| Formula | Symmetry | System | observed | Functional | Mean atomic volume [A^3/atom] |
|---|---|---|---|---|---|
| monoclinic WO₃ | No. 14 | - | volume = 13.22 Å³/atom (diffraction) | r2SCAN | 13.6 |
| L12 Pt₃Sn | No. 221 | -0.5% biaxial strain in the (111) plane | unstrained Pt3Sn (Pm-3m): volume = 16.00 Å³/atom (diffraction) | r2SCAN | 16.2 |
| β-BeO | - | +3% biaxial strain in the (110) plane | unstrained BeO (P42/mnm): volume = 6.97 Å³/atom (diffraction) | optPBE-vdW | 7.7 |
| LaYSe₃ | No. 43 | - | - | r2SCAN+D3(BJ) | 31.5 |
| RbBiIn₂I₆ | No. 146 | - | - | r2SCAN | 49.0 |
| TiNiSi | No. 12 | - | TiNiSi (Pnma): volume = 13.19 Å³/atom (diffraction) | HSE06 | 13.0 |
| SrAg₄Hg | No. 187 | - | - | HSE06 | 23.0 |
| Ga₃PSb₂ | No. 119 | at 0.5 GPa | - | PBEsol | 25.3 |
| Al₄NAs₂Bi | No. 82 | - | - | LDA | 20.0 |
| HfTiN₂O | No. 107 | -1.6% biaxial strain in the (110) plane | - | r2SCAN | 15.3 |
| Na₂InGaH₄ | No. 38 | +1.6% uniaxial strain along [001] | - | PBEsol | 16.0 |
| 3R β-CuCNS | - | - | CuCNS (Pbca): volume = 16.53 Å³/atom (diffraction) | r2SCAN | 17.0 |
| Ta₂CrIr | No. 123 | - | - | HSE06 | 15.2 |
| La₆AsP₃Se₂ | No. 5 | +1.6% biaxial strain in the (100) plane | - | PBEsol | 27.6 |
| SnGe₅N₈ | No. 216 | -1.6% biaxial strain in the (001) plane | - | r2SCAN+SOC | 10.3 |
| RuRh₄Ga₅ | No. 123 | - | - | SevenNet-0 (machine-learned potential) | 14.1 |